Simulation summary

Cu2InAlO4 (P-3m1) was studied in PBEsol0, where its calculated maximum bandgap in the neighbourhood of the Fermi energy equals 2.748 eV and its calculated energy separation between the highest filled and lowest empty states equals 2.748 eV.
In experiments on undoped SrSb2O6 (P-31m), the band gap is 5.0 eV (powder, optical). Within PBE, a neutral strontium self-interstitial in PbSb2O6-type SrSb<sub>2</sub>O<sub>6</sub> (P-31m) (simulation box of 27 atoms) is found to have a calculated maximum bandgap in the neighbourhood of the Fermi energy of 1.648 eV and a calculated energy separation between the highest filled and lowest empty states of 1.156 eV.
ordered LiI<sub>0.875</sub>Br<sub>0.125</sub> (Fmmm) (small pair separation) was studied in HSE06@PBE, where its calculated maximum bandgap in the neighbourhood of the Fermi energy equals 5.153 eV and its calculated energy separation between the highest filled and lowest empty states equals 5.153 eV.
Measurements on undoped CsGeI3 (R3m) find a band gap of 1.53 eV. Within PBEsol, a sulfur substitutional on iodine in rhombohedral perovskite CsGeI<sub>3</sub> (doped with 8.33% sulfur) is found to have a calculated maximum bandgap in the neighbourhood of the Fermi energy of 0.438 eV and a calculated energy separation between the highest filled and lowest empty states of 0.000 eV.
Within r2SCAN+rVV10, neutral antisite aluminum on the gallium sublattice in InGaAlSb<sub>3</sub> (P3m1) (simulation box of 24 atoms) is found to have a calculated maximum bandgap in the neighbourhood of the Fermi energy of 0.360 eV and a calculated energy separation between the highest filled and lowest empty states of 0.360 eV.
Within HSE06, an aluminum substitutional on gallium (site 1 of 2) in In<sub>2</sub>GaN<sub>3</sub> (P3m1) (substituted fraction x = 1/6) is found to have a calculated maximum bandgap in the neighbourhood of the Fermi energy of 1.040 eV and a calculated energy separation between the highest filled and lowest empty states of 1.040 eV.
Within LDA, a titanium substitutional on bismuth in BiSbTe<sub>3</sub> (R3m) (substituted fraction x = 1/7) is found to have a calculated maximum bandgap in the neighbourhood of the Fermi energy of 0.432 eV and a calculated energy separation between the highest filled and lowest empty states of 0.000 eV.
Within HSE06@PBE, the neutral oxygen vacancy (next to 1 Hf and 2 Zr) in ordered Hf<sub>0.5</sub>Zr<sub>0.5</sub>O<sub>2</sub> (I-4m2) (simulation box of 30 atoms) is found to have a calculated maximum bandgap in the neighbourhood of the Fermi energy of 3.898 eV and a calculated energy separation between the highest filled and lowest empty states of 2.070 eV.
Within PBEsol, the neutral silver vacancy in AgAlSeTe (I2<sub>1</sub>2<sub>1</sub>2<sub>1</sub>) (simulation box of 32 atoms) is found to have a calculated maximum bandgap in the neighbourhood of the Fermi energy of 1.114 eV and a calculated energy separation between the highest filled and lowest empty states of 0.000 eV.
Within HSE06, a neutral Ga vacancy in a sheet of GaSe (36-atom cell) is found to have a calculated maximum bandgap in the neighbourhood of the Fermi energy of 1.295 eV, a calculated energy separation between the highest filled and lowest empty states of 0.000 eV and a maximum local spin moment of 0.042 μB.
Experiment gives unstrained GaP (phase not stated) a band gap of 2.24 eV (indirect, fundamental absorption edge). GaP (R-3m) (biaxially strained by +0.75% in the (0001) plane) was studied in PBE+SOC, where its calculated maximum bandgap in the neighbourhood of the Fermi energy equals 0.823 eV and its calculated energy separation between the highest filled and lowest empty states equals 0.823 eV.
Cl substituting for S in 2H-MoS2 (P63/mmc) (under +3.6% of biaxial strain in the (0001) plane, 1 in 16) was studied in PBE, where its calculated maximum bandgap in the neighbourhood of the Fermi energy equals 0.300 eV and its calculated energy separation between the highest filled and lowest empty states equals 0.000 eV.
When undoped AgInSe2 (chalcopyrite, I-42d) is measured, the band gap is 1.24 eV (direct). Within r2SCAN, a neutral In interstitial in chalcopyrite AgInSe2 (I-42d) (32-atom cell) is found to have a calculated maximum bandgap in the neighbourhood of the Fermi energy of 0.532 eV and a calculated energy separation between the highest filled and lowest empty states of 0.000 eV.
Within HSE06, a 2D slab of SnSSe is found to have a calculated maximum bandgap in the neighbourhood of the Fermi energy of 1.718 eV and a calculated energy separation between the highest filled and lowest empty states of 1.718 eV.
Te substituting for I in Mg2AsI (P3m1) (under -0.75% of biaxial strain in the (0001) plane (on the ordered crystal's own axes), 11.1% Te) was studied in AM05, where its calculated maximum bandgap in the neighbourhood of the Fermi energy equals 1.058 eV and its calculated energy separation between the highest filled and lowest empty states equals 0.000 eV.
MgZnTe2 (P3m1) was studied in r2SCAN+rVV10, where its calculated maximum bandgap in the neighbourhood of the Fermi energy equals 1.895 eV and its calculated energy separation between the highest filled and lowest empty states equals 1.895 eV.